Calculated properties

Compound	Space group	Case	Method	Result	experimental value
C3H6Cl6Si3	P-1	at 0.5 GPa	r²SCAN+D3(BJ)	harmonic average of the effective mass of holes over crystal directions 2.732 mₑ	-
Al2GeS	I-42d	-	optB88-vdW	harmonic average of the effective mass of holes over crystal directions 0.564 mₑ	-
In7P2As3Sb2	R3m	+0.5% uniaxial strain along [0001]	GGA-PBEsol	V/N 29.2 A^3/atom	-
lutetium(III) selenide	R-3	-	r²SCAN	harmonic average of the effective mass of holes over crystal directions 0.408 mₑ	-
RbScGaF7 (rubidium scandium gallium fluoride)	Immm	-	SevenNet-l3i5+D3(BJ) (machine-learned potential)	bulk modulus B0 82 GPa	-
Fr2NiH4	I4/mmm	at 4.5 GPa	GGA-PBEsol	calculated smallest direct gap 1.253 eV	-
W-Ir-Ni compound WIrNi2	I4/mmm	on the lattice of WCoNi2	r²SCAN	nearest-neighbor distance averaged over all atoms 2.478 angstrom; average of the 12 shortest interatomic distances from the Ir site 2.534 angstrom	-
Cs2La2TeSe3	P3m1	-	HSE	E_form -1.94 eV/atom	-
BaMg2Cd3	P4/mmm	-	GGA-PBEsol	bulk modulus B0 37 GPa	-
α-AuTi	-	-1.6% uniaxial strain along [001]	GGA-PBEsol	V/N 16.4 A^3/atom	unstrained AuTi (Pm-3m): volume 17.23 Å³/atom (diffraction)
AlHf2NbO8 (aluminum hafnium niobium oxide)	I-4m2	-	GGA-PBEsol	median photon energy of the optical transitions 8.040 eV; harmonic average of the effective mass of holes over crystal directions 2.098 mₑ	-
SrNiO2	Cmcm	on the lattice of SrZnO2	HSE	largest atomic spin magnetic moment 1.707 μB	-